Computed values

When Pt2AgCd4 (R-3m) is calculated with r2SCAN meta-GGA, the shear modulus G is 24 GPa and the modulus of elasticity is 66 GPa.
When Sc5S6 (C2/m) is calculated with r2SCAN meta-GGA, the enthalpy of formation is -2.21 eV atom⁻¹.
We ran r2SCAN meta-GGA on NdTa3O9 (P2_1/m) and found that its bulk modulus K is 146 GPa.
We ran HSE06+D3 on beta-TaON (P21/c) and found that its calculated lowest direct bandgap is 3.37 eV, its density ρ is 11.23 g/cm3 and its formation energy with respect to competing phases is -90 meV per atom. In the lab, it shows a smallest direct gap of 2.67 eV (powder, optical).
We ran r2SCAN meta-GGA on CoNb3S6 (P6322) and found that its average volume per atom is 17.5 Å3/atom.
We ran r2SCANh on AgGaTe2 (I-42d) and found that its εs is 11.1. Measurements on AgGaTe2 (I-42d) find a static permittivity of 14.5 (along c, 300 K).
When BiGaTeO6 (P312) is calculated with DFT (PBEsol), the εs is 23.7.
We ran r2SCAN meta-GGA on the (110) surface of SrIr4B4 (P42/n) and found that its electron work function is 2.59 eV.
When the (310) Hf6Os7Al16 surface (Fm-3m) is calculated with r2SCAN meta-GGA (remark: perhaps lowered by a distortion), the specific surface energy is 2.10 J/m².
When ThMn2Si2 (I4/mmm) is calculated with r2SCAN meta-GGA, the bulk modulus K is 106 GPa.
When Cs2TeSe3 (P21/c) is calculated with r2SCAN+rVV10, the bulk modulus K is 11 GPa.
When Sr4SeS3 (C2/m) is calculated with r2SCAN meta-GGA, the calculated bandgap is 2.80 eV.